{"compound": "zinc-blende AlAs", "observed": "band gap 2.15 eV (300 K)", "method": "PBE0", "calculated E_g [eV]": 2.84}
{"compound": "ordered In₀.₅Al₀.₅Sb", "space_group": "#115", "system": "(110) biaxial strain, ε = +2%", "method": "DFT-PBE", "remark": "doubtful: the gap is so narrow that the bands may be inverted", "reciprocal of the direction-averaged inverse hole effective mass [mₑ]": 0.053}
{"compound": "sphalerite (ZnS)", "system": "(001) biaxial strain, ε = -1%", "observed": "unstrained ZnS (F-43m): static permittivity 8.32 (experimental value quoted from earlier work)", "method": "DFT (LDA)", "static relative permittivity": 8.7}
{"compound": "TiMoN", "space_group": "#156", "method": "SevenNet-l3i5 (machine-learned potential)", "C44 [GPa]": 74.59, "Poisson's ratio from the Hill-averaged bulk and shear moduli": 0.356, "polycrystalline P-wave velocity [km s⁻¹]": 7.360, "transverse elastic wave velocity in the polycrystal [km s⁻¹]": 3.482, "Θ_D (elastic) [K]": 508.8}
{"compound": "BiInAsSb", "space_group": "R3m", "method": "DFT-PBEsol", "calculated E_g [eV]": 0.00}
{"compound": "ordered HgS₀.₂₅Se₀.₇₅", "space_group": "#156", "system": "(0001) biaxial strain, ε = +1.2%", "method": "PET-OMAD-S (machine-learned potential)", "cell volume per atom [A^3/atom]": 28.3}
{"compound": "PdNi₃Si₄", "space_group": "#6", "system": "+1.5% biaxial strain in (001), no Poisson relaxation", "method": "DFT-PBEsol", "avg. NN distance r_NN [angstrom]": 2.315, "shortest Pd–neighbor distance in the first coordination shell [angstrom]": 2.376, "distance from palladium to the furthest atom in its first coordination sphere [angstrom]": 2.769}
{"compound": "ordered GaP₀.₅As₀.₅", "space_group": "#115", "system": "using the In₂PAs cell parameters", "method": "DFT-PBEsol", "remark": "without LO-TO splitting", "top zone-centre optical mode [cm-1]": 247}
{"compound": "BaSrOSe", "space_group": "P4/mmm", "system": "at 4 GPa", "method": "vdW-DF-C09", "cell volume per atom [A^3/atom]": 25.0}
{"compound": "ordered Hg₀.₅Zn₀.₅Se₀.₅Te₀.₅", "space_group": "#160", "system": "uniaxial strain ∥ [0001]: -3%", "method": "MACE-MPA-0 (machine-learned potential)", "remark": "without LO-TO splitting", "top zone-centre optical mode [cm-1]": 194}
{"compound": "Bi3SbS6", "system": "sheet", "method": "HSE06@PBE", "calculated smallest valence-to-conduction band gap at the same k-point [eV]": 1.730}
{"compound": "AgSb₂AlTe₅", "space_group": "#156", "method": "TPSS", "remark": "doubtful: it includes the strain energy of another functional's geometry", "E_form [eV/atom]": -0.15}
{"compound": "GaAlBN₃", "space_group": "#156", "method": "rev-vdW-DF2", "effective mass of electrons [mₑ]": 0.44}
{"compound": "Pb₃ZrTi₂O₉", "space_group": "#65", "system": "at 7.5 GPa", "method": "MACE-MPA-0 (machine-learned potential)", "cell volume per atom [A^3/atom]": 12.8}
{"compound": "Zr₃WO₈", "space_group": "#1", "method": "DFT-PBE", "E_form [eV/atom]": -2.90}
{"compound": "TaMoS₃Te", "space_group": "#156", "method": "DFT (LDA)", "remark": "doubtful: it includes the strain energy of another functional's geometry", "E_form [eV/atom]": -0.94}